Computed values

Compound & Space group & measured & Theory & Remark & Result \\
\hline
LiScSe$_2$ & Imma & - & HSE & - & calculated band gap 1.17 eV \\
SmAg₃P₃O₁₂ & Fm-3c, #226 & - & r²SCAN & 4f moments left out & max. atomic moment 0.41 μ_B; saturation magnetic polarisation J$_s$ 0.00 T; min(E$_{non}$-FM) − E$_{FM}$ -66 meV per magnetic atom \\
gamma-P3N5 & Imm2 & - & HSE & - & calculated direct gap E$_g$^dir 4.03 eV \\
AgBiSe$_2$ & P$\bar{3}$m1 & AgBiSe2 (R-3m): volume 24.77 Å³/atom (diffraction) & HSEsol & - & average volume per atom 24.3 Å³ per atom \\